DFT results

rock-salt GaN [Fm-3m, no. 225] was studied in DFT (PBEsol), where its formation energy equals -0.14 eV/atom. Experimentally, GaN (P63mc) has a formation enthalpy of -130 kJ/mol (a quantity whose measured values have been debated).

CdMg4S4Te [R3m] was studied in PET-OMat-S (machine-learned potential), where its formation energy equals -1.16 eV/atom.